DFT results

| compound | symmetry | system | method | remark | result | experimental value |
|---|---|---|---|---|---|---|
| ordered Hf₀.₅Ti₀.₅O₂ | I4̄m2, tetragonal | neutral titanium vacancy defect, cell size N_atoms = 30 | B3LYP | doubtful | computed largest eigenvalue gap in the neighborhood of the Fermi level 2.795 eV | Hf0.5Ti0.5O2 (orthorhombic, Pbcn): optical gap 3.42 eV (film, annealed, indirect allowed transition, XPS Hf:Ti 0.38:0.62, optical absorption) |
| B4 MgO | - | - | r2SCAN | - | computed largest eigenvalue gap in the neighborhood of the Fermi level 4.219 eV; computed ε(lowest unoccupied) − ε(highest occupied) 4.219 eV | MgO (Fm-3m): band gap 7.8 eV |
| HfZr₂TiO₈ | Pm, monoclinic | neutral titanium on the zirconium site (4-fold site), cell size N_atoms = 24 | r2SCAN | - | computed largest eigenvalue gap in the neighborhood of the Fermi level 2.948 eV; computed ε(lowest unoccupied) − ε(highest occupied) 2.948 eV | - |
| HgZnSeSO₈ | Pm, monoclinic | nitrogen on the oxygen site (site 2 of 6), 1 of 16 replaced | HSE06@PBE | doubtful | computed largest eigenvalue gap in the neighborhood of the Fermi level 2.010 eV | - |